{"formula": "cubic Ta6Ni8Os8Be7", "sg": "Fm-3m, no. 225", "xc": "DFT (r2SCAN)", "net magnetic moment [μB per atom]": 0.00}
{"formula": "monoclinic NiNbN2", "sg": "C2/m, no. 12", "case": "double counting: fixed, kelvin: 600", "xc": "PBEsol+DMFT at 600 K with a fixed double counting", "magnetic ions' share of the states at the poorer edge of the gap by DMFT, taken as 0 if there is no gap or a wide band sets it [%]": 0.0}
{"formula": "orthorhombic Sr2HfO4", "sg": "Cmce, no. 64", "xc": "hybrid DFT (HSE06)", "computed least direct gap [eV]": 5.50}
{"formula": "cubic Mn2ZrSn", "sg": "Fm-3m, no. 225", "xc": "DFT (r2SCAN)", "formation energy [eV per atom]": -0.21}
{"formula": "rhombohedral Y6WO12", "sg": "R-3, no. 148", "xc": "DFT (PBE)", "volume [Å³ per atom]": 13.7, "expt.": "volume 13.45 Å³/atom (diffraction)"}
{"formula": "rhombohedral CrIrF6", "sg": "R-3, no. 148", "xc": "r²SCAN+U", "formation energy [eV per atom]": -2.29}
{"formula": "rhombohedral sodium gadolinium sulfide", "sg": "R-3m, no. 166", "xc": "DFT (r2SCAN)", "net magnetic moment [μB per atom]": 0.00, "expt.": "saturation moment per atom 1.8 μB (powder, 0.5 K, SQUID magnetometry)"}
{"formula": "BaRh4O8", "sg": "C2/m", "xc": "DFT (r2SCAN)", "computed least direct gap [eV]": 0.46}
{"formula": "NaRh2Zn3", "sg": "P6/mmm", "xc": "DFT (r2SCAN)", "formation energy [eV per atom]": -0.24}
{"formula": "MgCo2", "sg": "Fd-3m", "xc": "DFT (PBE)", "volume [Å³ per atom]": 13.4}
{"formula": "rhombohedral Lu2CdTiO6", "sg": "R3, no. 146", "xc": "PBEsol, harmonic", "lowest optical phonon at Γ (negative if imaginary) by PBEsol [cm⁻¹]": 93, "highest phonon at Γ without the LO shift by PBEsol [cm⁻¹]": 644, "lowest phonon among the waves that double the cell (negative if imaginary) by PBEsol [cm⁻¹]": 63, "most imaginary phonon (negative, or 0 if there is none) by PBEsol [cm⁻¹]": 0, "top of the phonon spectrum by PBEsol [cm⁻¹]": 676, "mean phonon frequency by PBEsol [cm⁻¹]": 316}
{"formula": "TaVMn", "sg": "Imma", "xc": "DFT (PBEsol)", "remark": "the magnetic order is undecided", "net magnetic moment [μB per atom]": 0.00}
{"formula": "monoclinic Pb2TiTcO6", "sg": "Pc, no. 7", "xc": "r²SCAN+U", "volume [Å³ per atom]": 12.6}
{"formula": "trigonal vanadium(II) fluoride", "sg": "P312, no. 149", "xc": "r²SCAN+rVV10", "largest atomic moment [μB]": 2.22, "magnetisation [T]": 0.31, "lead of parallel spins over the best other order [meV per magnetic atom]": -158}
{"formula": "cubic TiNbVMo", "sg": "F-43m, no. 216", "xc": "DFT (PBE)", "formation energy [eV per atom]": -0.01}
{"formula": "Cu2CdO4", "sg": "C2/m", "xc": "r²SCAN+rVV10", "volume [Å³ per atom]": 11.3}
{"formula": "Rb2As3", "sg": "Fmmm", "xc": "DFT (r2SCAN)", "net magnetic moment [μB per atom]": 0.00}
{"formula": "tetragonal Mg7O6(OH)2", "sg": "I4/mmm, no. 139", "xc": "DFT (r2SCAN)", "net magnetic moment [μB per atom]": 0.00}
{"formula": "monoclinic KVMoO6", "sg": "Cm, no. 8", "xc": "DFT (r2SCAN)", "net magnetic moment [μB per atom]": 0.00}
{"formula": "orthorhombic SrHf2O4F2", "sg": "Immm, no. 71", "xc": "r²SCAN+rVV10", "computed least direct gap [eV]": 5.14}
{"formula": "tetragonal Ba3Cd2O4Br2", "sg": "I4/mmm, no. 139", "xc": "hybrid DFT (HSE06)", "net magnetic moment [μB per atom]": 0.00}
{"formula": "LiHg2TiF6", "sg": "P-1", "xc": "r²SCAN+U", "net magnetic moment [μB per atom]": 0.00}
{"formula": "rhombohedral K2BiRuO6", "sg": "R-3, no. 148", "xc": "DFT (r2SCAN)", "computed band gap [eV]": 0.83}
{"formula": "tetragonal Fr2MgI4", "sg": "I4/mmm, no. 139", "xc": "r²SCAN+rVV10", "formation energy [eV per atom]": -1.51}
{"formula": "monoclinic Rb2PaF7", "sg": "C2/c, no. 15", "xc": "DFT (r2SCAN)", "volume [Å³ per atom]": 16.6, "expt.": "volume 16.35 Å³/atom (100 K, diffraction)"}
{"formula": "Sc2OsPt3Zn2", "sg": "R3m", "xc": "DFT (r2SCAN)", "net magnetic moment [μB per atom]": 0.00}
{"formula": "orthorhombic NbCoH3", "sg": "Cmcm, no. 63", "xc": "DFT (r2SCAN)", "formation energy [eV per atom]": -0.13}
{"formula": "tetragonal CaFeSi", "sg": "P4/nmm, no. 129", "xc": "r²SCAN+rVV10", "density [g/cm³]": 3.61, "energy above competing phases [meV/atom]": 61, "cohesive energy [eV/atom]": 4.35, "states at Fermi level [per eV per atom]": 0.10}
{"formula": "monoclinic nickel sesquioxide", "sg": "Cc, no. 9", "xc": "r²SCAN+U", "volume [Å³ per atom]": 9.4}
{"formula": "TlB2F7", "sg": "C2", "xc": "r²SCAN0", "computed least direct gap [eV]": 8.76, "computed band gap with spin-orbit coupling [eV]": 8.19, "density [g/cm³]": 4.06, "energy above competing phases [meV/atom]": 5}
{"formula": "cubic Tl2SCl6", "sg": "Fm-3m, no. 225", "xc": "DD-RSH-CAM with spin-orbit coupling", "computed excess of the least direct gap over the band gap by DD-RSH-CAM [eV]": 0.29}
{"formula": "tetragonal CuMn2InTe4", "sg": "I-42m, no. 121", "xc": "r²SCAN+rVV10", "largest atomic moment [μB]": 4.30, "magnetisation [T]": 0.00, "lead of parallel spins over the best other order [meV per magnetic atom]": -75}